First-principles data

crystal  space group  theory  result  observed
CoAgS₂  P6₃/mmc, #194  r2SCAN meta-GGA  bulk modulus 100 GPa  -
Cs₄PoO₄  P1̄, #2  r²SCAN+rVV10  me* (DOS) 4.1 m0; effective density of states in the conduction band at 300 K 2.1e+20 per cm³; ΔE to next CB 0.23 eV; hole mass 20 m0; density-of-states mass md* for holes 14 m0; effective density of states at the valence band edge at 300 K 1.3e+21 per cm³  -
Au₅Mg₆  Immm, #71  r2SCAN meta-GGA  density of states at the Fermi energy including spin-orbit interaction 0.31 per eV per atom  -
SnAg₃Cl₂F₆  C2/m, #12  r2SCAN meta-GGA  V/N 17 Å3/atom  -
In₄Ba  I4/mmm, #139  r2SCAN meta-GGA  density ρ 6.53 g/cm3  -
RbCoOsP2  I-4m2  r2SCAN meta-GGA  heat of formation -0.6 eV atom⁻¹  -
Fr₃LuP₂O₈  P3̄m1, #164  r2SCAN meta-GGA  calculated energy gap 5.2 eV  -
BaBiC₂O₆  C2/c, #15  r2SCAN meta-GGA  magnetic moment 0.0 Bohr magnetons per atom  -
IrRh₂MnO₈  Cmmm, #65  r²SCAN+U  rigidity modulus 103 GPa; Young's modulus (Y) 274 GPa; Poisson coefficient 0.32; density ρ 7.89 g/cm3; bulk modulus of elasticity 254 GPa; universal anisotropy factor AU 3.3  -
CaC₁₂  P6/mmm, #191  r²SCAN+rVV10  avg. Bader vol. (Ca) 16.1 Å^3; avg. Bader vol. (C) 8.9 Å^3  -
TaYCa₂O₆  P2₁/c, #14  HSE06 hybrid DFT  calculated minimum direct energy gap 5.75 eV; calculated E_gap with SO coupling 5.67 eV; calculated direct band gap with SOC 5.69 eV  -
AgGa  R-3m  r2SCAN meta-GGA  V/N 17 Å3/atom  AgGa (Pm-3m): volume = 15.94 Å³/atom (diffraction)
AuSe₂Br₆  P1̄, #2  r²SCAN+rVV10  me* (DOS) 2.4 m0; effective density of states in the conduction band at 300 K 9.4e+19 per cm³; energy distance to the next-lowest conduction band with the same spin orientation 0.56 eV; hole mass 1.5 m0; density-of-states mass md* for holes 3.0 m0; effective density of states at the valence band edge at 300 K 1.3e+20 per cm³  -
Zr4AlGe7  I-4m2  r2SCAN meta-GGA  reflectivity (450 nm) 55 %; reflectivity (550 nm) 56 %; reflectivity (633 nm) 56 %; reflectivity (650 nm) 57 %  -
AlPtNiZr  F4̄3m, #216  r2SCAN meta-GGA  absorption cross section per unit volume of a small sphere in water from 400 to 700 nm 14 μm²/μm³; absorption cross section per unit volume of a small sphere in water from 700 to 1350 nm 10 μm²/μm³  -
CrSnS₂O₈  C2/m, #12  r²SCAN+U  conduction-band effective mass 3.10 m0  -
FePO₄ (iron phosphate)  Cmcm, #63  r²SCAN+U  Néel temperature TN 57 K; MFA critical temperature Tc 74 K; TCW -105 K; magnon bandwidth W 9.5 meV; maximum magnon propagation speed 5.2 km s⁻¹; spin-wave velocity along the slowest direction 1.8 km s⁻¹  Néel temperature = 56.5 K (by SQUID magnetometry, on a powder); FePO4 (trigonal, P3121): Curie-Weiss temperature = -60 K
SnIn₂Se₃  P2₁/m, #11  r²SCAN+rVV10  Pugh ratio (K/G) 2.15; longitudinal sound velocity 2.73 km s⁻¹; transverse sound velocity 1.46 km s⁻¹; average sound velocity 1.63 km s⁻¹; θD 159 K; minimum phonon thermal conductivity 0.34 W/m-K  -
bixbyite indium oxide  -  r2SCAN meta-GGA  elastic stiffness C11 253 GPa; elastic stiffness C12 127 GPa; elastic stiffness C44 65.2 GPa  -
Y8Ag2In  C2/m  r2SCAN meta-GGA  saturation magnetization 0.035 T; spin polarisation at the Fermi level 14 %  -
MgY₂P  R3̄m, #166  r²SCAN+rVV10  heat of formation -0.9 eV atom⁻¹  -
NbOF₃ (niobium oxytrifluoride)  Cmcm, #63  HSE06 hybrid DFT  calculated energy gap 4.0 eV  -
C₁₆H₁₈Cl₂N₂O₁₀Pd  P1̄, #2  r²SCAN+rVV10  V/N 10 Å3/atom  -
IrAlCoO₆  P3̄1c, #163  r²SCAN+U  occupation n_3d per Co atom 7.0; barycentre of the filled part of the Co 3d band referenced to the Fermi energy -3.22 eV; occupation n_3p per Al atom 0.6; barycentre of the filled part of the Al 3p band referenced to the Fermi energy -5.03 eV; occupation n_5d per Ir atom 6.0; barycentre of the filled part of the Ir 5d band referenced to the Fermi energy -5.21 eV  -
CuGaI3Br  P1  r²SCAN+rVV10  calculated minimum direct energy gap 2.09 eV; calculated E_gap with SO coupling 1.91 eV  -
TiV2Mo6  C2/m  r2SCAN meta-GGA  bulk modulus 235 GPa  -
Ti₂TlCl₈  P1̄, #2  HSE06 hybrid DFT  calculated minimum direct energy gap 0.27 eV  -
Zn₂Au₄Ag  I4/mmm, #139  r2SCAN meta-GGA  avg. Bader vol. (Ag) 14.9 Å^3; avg. Bader vol. (Au) 21.0 Å^3; avg. Bader vol. (Zn) 12.8 Å^3  -
6-manganese tetraphosphide  P1̄, #2  r2SCAN meta-GGA  me* (DOS) 3.5 m0; effective density of states in the conduction band at 300 K 1.7e+20 per cm³; ΔE to next CB 0.07 eV; hole mass 1.6 m0; density-of-states mass md* for holes 1.6 m0; effective density of states at the valence band edge at 300 K 4.9e+19 per cm³  -
NaInAsO₄F  C2/c, #15  r2SCAN meta-GGA  slope of Eg versus pressure 63.7 meV/GPa; calculated band gap volume deformation potential -4.34 eV; calculated change in the smallest direct energy gap per unit volumetric strain -4.34 eV; bulk modulus of elasticity 68.1 GPa  -
Ca₆Si₆O₁₉H₂  P1̄, #2  r2SCAN meta-GGA  energy offset between the first and second valence bands 0.14 eV  -
C18H8N4Se2Te2  P-1  r²SCAN+rVV10  ε1 at 633 nm 0.90; optical dielectric constant (imaginary part, 633 nm) 1.8  -